DFT results

Q: What does PBEsol give for phosphorus incorporated on the arsenic sublattice (site 3 of 3) in trigonal Ga2AsSb (#156) (1/9 substitution)?
A: The computed ε(lowest unoccupied) − ε(highest occupied) is 0.000 eV.

Task: estimate the r2SCAN result for tin incorporated on the bismuth sublattice in hexagonal Bi3Th5 (#193) (16.7% Sn-doped).
Answer: a 9.507 Å, length of lattice vector c 6.489 Å, average of the 11 shortest interatomic distances from the doping site 3.450 Å and lattice volume change on a per-atom basis -0.589 %

Q: What does LDA give for a (110)-oriented surface of tetragonal Ti2ZrN3 (#139) (4.4 Å slab)?
A: The N(E) within ~0.2 eV of EF is 0.496 states/eV per atom.

Task: estimate the LDA result for an ultrathin sheet of monoclinic MoWO6 (#6) (thickness 1 layer) (remark: doubtful).
Answer: electron affinity 7.29 eV

Q: What does r2SCAN give for an ultrathin sheet of GeC?
A: The electron affinity is 2.65 eV.

Q: What does PBE give for cubic SnTl2Cl6 (#225)?
A: The a is 10.28 Å, the crystallographic density Dx is 4.531 g/cm³, the average nearest-neighbor distance is 2.729 Å and the shortest interatomic distance d_min is 2.470 Å.
In the lab, it shows a = 9.99 Å (K2PtCl6 type (J1_1)).

Q: What does HSE06 give for monoclinic Zn3CdTe4 (#6)?
A: The computed bandgap energy is 1.98 eV.

Q: What does PBE give for orthorhombic SnCd2O4?
A: The V/N is 13.1 Å^3/atom.
Experiment gives SnCd2O4 (Pbam) a volume of 12.51 Å³/atom (diffraction).

Q: What does r2SCAN give for a neutral Zn vacancy (next to 4 S) in Zn2SSe (R3m) (32-atom cell) (remark: doubtful: the moment doesn't fit the electron count, so bands are partly filled on this k-mesh)?
A: The net spin magnetic moment per cell is 1.483 Bohr magnetons and the maximum site-projected spin moment is 0.182 Bohr magnetons.

Task: estimate the PBE result for Rb8SeS3 (Pm-3m).
Answer: E_f -1.03 eV per atom

Q: What does LDA give for zincblende HgSe (remark: doubtful)?
A: The polycrystalline P-wave velocity is 2.994 km s⁻¹, the vt (polycrystal) is 1.215 km s⁻¹ and the Debye temperature ΘD from the average sound velocity is 134.6 K.
As measured, it has a Debye temperature of 151 K (from elastic constants, 10 MHz pulse-echo elastic constants).

Q: What does r2SCAN give for a (100)-oriented surface of C54-TiSi2 (3.6 Å slab)?
A: The N(E) within ~0.2 eV of EF is 0.561 states/eV per atom.